First-principles data

Crystal & Space group & Case & Functional & Remark & Result & expt. \\
\hline
AlSiCN & #156 & -2.4% [11-20] uniaxial strain, lateral dimensions fixed & DFT-HSE06 & - & calculated lowest direct bandgap 5.438 eV & - \\
BeHg3S2Se2 & #42 & biaxial ε∥ = -1%, (001) plane & DFT-r2SCAN & - & calculated lowest direct bandgap 0.512 eV & - \\
Ba4Sb2O & #107 & lattice fixed to that of Sr4Sb2O & DFT-r2SCAN & - & calculated lowest direct bandgap 0.571 eV & - \\
HZnOF & #62 & - & MN12-SX & - & calculated lowest direct bandgap 4.584 eV & - \\
Ga2Al3P2Sb3 & #160 & pressurized to 1.5 GPa & DFT-r2SCAN & - & calculated lowest direct bandgap 0.823 eV & - \\
MgTiRhAl & F-43m & - & GW (G0W0 from r2SCAN) & - & calculated lowest direct bandgap 1.611 eV & - \\
NaZnSH & #166 & - & DSH & - & calculated lowest direct bandgap 5.100 eV & - \\
NaGaSTe & #9 & - & DFT-r2SCAN & - & calculated lowest direct bandgap 2.557 eV & - \\
BN & F-43m & +1.5% shear strain between [110] and [001] & rSCAN & - & calculated lowest direct bandgap 9.234 eV & BN (hexagonal layered, P63/mmc): smallest direct gap = 6.36 eV (film, 300 K, photocurrent excitation spectroscopy) \\
In2AlBN4 & #82 & - & DFT-HSE06 & - & calculated lowest direct bandgap 2.636 eV & - \\
barium cadmium lanthanum oxide (BaCdLa2O5) & #71 & lattice fixed to that of BaMgLa2O5 & DFT-HSE06 & - & calculated lowest direct bandgap 3.747 eV & - \\
calcium lanthanum tantalum oxide (Ca2LaTaO6) & #12 & sheared by +2.25% between the [100] and [010] axes & DD-r2SCANH+SOC & - & calculated lowest direct bandgap 6.155 eV & - \\
zinc-blende CdS & - & biaxial ε∥ = +3%, (111) plane & DFT-HSE06 & - & calculated lowest direct bandgap 1.832 eV & unstrained CdS (F-43m): band gap = 2.5 eV \\
CaInGeH & #156 & - & DFT-HSE06 & - & calculated lowest direct bandgap 1.543 eV & - \\
AgInGeO4 & #82 & - & TASK & - & calculated lowest direct bandgap 2.119 eV & - \\
ordered In0.25Al0.75Sb & #156 & - & DFT-HSE06 & - & calculated lowest direct bandgap 1.207 eV & - \\
CdZn4S3Te2 & #160 & - & DFT-PBEsol & - & calculated lowest direct bandgap 0.322 eV & - \\
ordered Ga0.25In0.75P & #31 & - & LAK & - & calculated lowest direct bandgap 1.845 eV & Ga0.25In0.75P (P63mc): band gap = 1.6 eV (nanostructure, 10 K, photoluminescence assigned to band-to-band emission) \\
cesium potassium gold antimonide (Cs3K2AuSb2) & #166 & under biaxial strain of +2.4% in the (0001) plane, other dimensions fixed & WC & - & calculated lowest direct bandgap 1.144 eV & - \\
GaAlSb2 & Pmm2 & - & DD-r2SCANH & - & calculated lowest direct bandgap 1.415 eV & - \\
beta′-MoO3 & P21/c & - & DFT-HSE06 & - & calculated lowest direct bandgap 2.492 eV & MoO3 (orthorhombic alpha-MoO3, Pnma): smallest direct gap = 3.2 eV (nanostructure, diffuse reflectance spectroscopy) \\
strontium silver gold oxide (Sr2AgAuO4) & #12 & biaxial ε∥ = +1%, (100) plane & DFT-HSE06 & - & calculated lowest direct bandgap 1.960 eV; E(ε) − E(0) 1.343 meV per atom; average in-plane stress (σxx + σyy)/2 (tensile > 0) 1.384 GPa & - \\
calcium aluminum carbide (CaAl2C2) & #164 & - & M06-SX & - & calculated lowest direct bandgap 2.925 eV & - \\
YTlGeCl6 & #149 & lattice fixed to that of YTlGeBr6 & DFT-HSE06 & - & calculated lowest direct bandgap 4.824 eV & - \\
ZrSn2S3Se3 & #156 & +0.75% [11-20] uniaxial strain & sX-LDA & - & calculated lowest direct bandgap 1.661 eV; E(ε) − E(0) 0.544 meV per atom; uniaxial tensile stress (negative in compression) 0.925 GPa & - \\
sodium titanium fluoride (Na2TiF6) & #189 & lattice fixed to that of Na2ZrF6 & DFT-r2SCAN & - & calculated lowest direct bandgap 4.338 eV & - \\
scheelite-type CaMoO4 & - & under biaxial strain of +1% in the (110) plane, other dimensions fixed & r2SCANh & - & calculated lowest direct bandgap 4.821 eV & unstrained CaMoO4 (I41/a): band gap = 3.87 eV (powder, optical band gap) \\
vacancy-ordered double perovskite Cs2HfBr6 & - & lattice fixed to that of Cs2HfCl6 & DFT-HSE06 & - & calculated lowest direct bandgap 4.373 eV & - \\
strontium lead telluride (SrPb5Te6) & #12 & pressurized to 3 GPa & DFT-HSE06 & - & calculated lowest direct bandgap 1.461 eV & - \\
tetragonal PbTiO3 & - & - & DFT-HSE06 & doubtful: it relaxed to a cell whose proportions differ from the given one's by over 8% & calculated lowest direct bandgap 3.975 eV & - \\
zinc aluminum selenide (ZnAl2Se4) & #111 & - & DD-RSH-CAM & - & calculated lowest direct bandgap 3.427 eV & ZnAl2Se4 (I-4): band gap = 3.52 eV (13 K, optical energy gap) \\
barium bismuth iodide (Ba2BiI) & #166 & - & SG4 & - & calculated lowest direct bandgap 0.829 eV & - \\